Simulation summary

rhombohedral BiAlO3 (R3c); PBEsol (remark: doubtful: two programs disagree under PBEsol); c-axis lattice thermal conductivity at 300 K 5.116 W/m-K
CuSiSbS (R3m, no. 160); r2SCAN (remark: doubtful); c-axis lattice thermal conductivity at 300 K 8.679 W/m-K
GeSi3 (P-4m2, no. 115), 1 GPa; PBEsol (remark: doubtful: two programs disagree under PBEsol); c-axis lattice thermal conductivity at 300 K 65.50 W/m-K [measured: Si0.75Ge0.25 (alloy, amorphous): thermal conductivity = 0.76 W/(m K) (film, differential 3-omega)]
AlBN2 (R3m, no. 160); r2SCAN (remark: doubtful); c-axis lattice thermal conductivity at 300 K 30.90 W/m-K
Ba2MgS2I2 (I4/mmm); PBEsol (remark: doubtful: two programs disagree under PBEsol); c-axis lattice thermal conductivity at 300 K 0.615 W/m-K
Al4CN2O (I-42m); r2SCAN (remark: doubtful); c-axis lattice thermal conductivity at 300 K 87.12 W/m-K
chalcopyrite CuBSe2 (I-42d, no. 122); r2SCAN (remark: doubtful); c-axis lattice thermal conductivity at 300 K 8.172 W/m-K
barium magnesium phosphide BaMg2P2 (P-3m1, no. 164); r2SCAN (remark: doubtful: two programs disagree under PBEsol); c-axis lattice thermal conductivity at 300 K 5.628 W/m-K
anatase TiO2 (I41/amd), -0.8% uniaxial strain along [001]; r2SCAN (remark: doubtful); c-axis lattice thermal conductivity at 300 K 7.244 W/m-K [measured: TiO2 (I41/amd): thermal conductivity = 4.3 W/(m K) (film, 345 nm, along c, 295 K, time-domain thermoreflectance)]
gallium aluminum arsenide GaAlAs2 (P3m1, no. 156), biaxially strained by +0.5% in the (0001) plane; r2SCAN (remark: doubtful: two programs disagree under PBEsol); c-axis lattice thermal conductivity at 300 K 36.14 W/m-K [measured: unstrained Al0.5Ga0.5As (alloy, F-43m): thermal conductivity = 11 W/(m K) (alloy)]
indium scandium oxide InSc3O6 (R-3, no. 148); PBEsol (remark: doubtful); c-axis lattice thermal conductivity at 300 K 6.802 W/m-K
magnesium mercury zinc sulfide MgHgZn2S4 (R3m, no. 160); r2SCAN (remark: doubtful: two programs disagree under PBEsol); c-axis lattice thermal conductivity at 300 K 0.577 W/m-K
zinc silicon nitride (R-3m, no. 166), uniaxially strained by +0.8% along [0001]; PBEsol (remark: doubtful); c-axis lattice thermal conductivity at 300 K 4.704 W/m-K
magnesium cadmium zinc telluride MgCdZn3Te5 (R3m, no. 160); r2SCAN (remark: doubtful); c-axis lattice thermal conductivity at 300 K 3.825 W/m-K
Al4P3Bi (R3m); r2SCAN (remark: doubtful; metallic, and in good metals electrons carry most of the heat; the lattice part leaves out scattering by electrons, so may be too high); c-axis lattice thermal conductivity at 300 K 5.703 W/m-K
gallium aluminum arsenide Ga2AlAs3 (P3m1, no. 156), 2 GPa; r2SCAN (remark: doubtful: two programs disagree under PBEsol); c-axis lattice thermal conductivity at 300 K 34.50 W/m-K
magnesium boron nitride (P4/mmm, no. 123), relaxed from Pmmm; r2SCAN (remark: doubtful: the k-mesh, or the interpolation on it, may be too coarse); c-axis lattice thermal conductivity at 300 K 12.89 W/m-K
1T-tin(IV) selenide, uniaxially strained by +0.75% along [1-100]; r2SCAN+D3(BJ) (remark: doubtful); c-axis lattice thermal conductivity at 300 K 1.691 W/m-K [measured: unstrained SnSe2 (P-3m1): thermal conductivity = 0.9 W/(m K) (single crystal, along c, 300 K, laser flash)]
InAl3AsP3 (R3m, no. 160); r2SCAN (remark: doubtful); c-axis lattice thermal conductivity at 300 K 16.95 W/m-K
2H-SnS2 (P-3m1), +2.25% shear strain between [1-100] and [0001]; r2SCAN+D3(BJ) (remark: doubtful: two programs disagree under rev-vdW-DF2); c-axis lattice thermal conductivity at 300 K 2.127 W/m-K [measured: SnS2 (P-3m1): thermal conductivity = 3.45 W/(m K) (nanostructure, 16 nm, in the basal plane, 295 K, microfabricated thermoelectric measurement platform)]
magnesium zinc oxide MgZnO2 (P4/nmm, no. 129), 4.5 GPa; PBEsol (remark: doubtful: two programs disagree under PBEsol); c-axis lattice thermal conductivity at 300 K 13.20 W/m-K
Zn2SSe (P-4m2); r2SCAN (remark: doubtful: two programs disagree under PBEsol); c-axis lattice thermal conductivity at 300 K 15.89 W/m-K
Cd5HgS4Se2 (P3m1, no. 156); PBEsol (remark: doubtful); c-axis lattice thermal conductivity at 300 K 2.383 W/m-K
thallium bismuth telluride (R3m, no. 160); PBEsol (remark: doubtful); c-axis lattice thermal conductivity at 300 K 0.805 W/m-K